Sm2Pd2Pb (P4/mbm): calculated and measured properties

### Volume
| source | value | notes |
|---|---|---|
| r²SCAN | 23.34 Å³/atom | calculated |
| experiment | 22.91 Å³/atom | diffraction |